Computed values

rhombohedral dibismuth tritelluride / BEEF-vdW, Reuss's bound, as under hydrostatic pressure / bulk modulus 7 GPa; vs experimental value: bulk modulus 32.5 GPa (alpha, rhombohedral tetradymite)
EuMg2Sb2 (space group #164) / r²SCAN+D3 / volume 28.9 Å³/atom; vs experimental value: volume 29.49 Å³/atom (diffraction)
NaSc(SeO3)2 (space group #62), r2SCAN-optimized structure / HISS / calculated band gap 6.05 eV; vs experimental value: optical gap 5.5 eV (298 K, UV-vis diffuse reflectance)
hexagonal trisodium antimonide / revPBE / lattice constant a 5.446 Å / lattice constant c 9.691 Å; vs experimental value: a = 5.37 Å (hP8)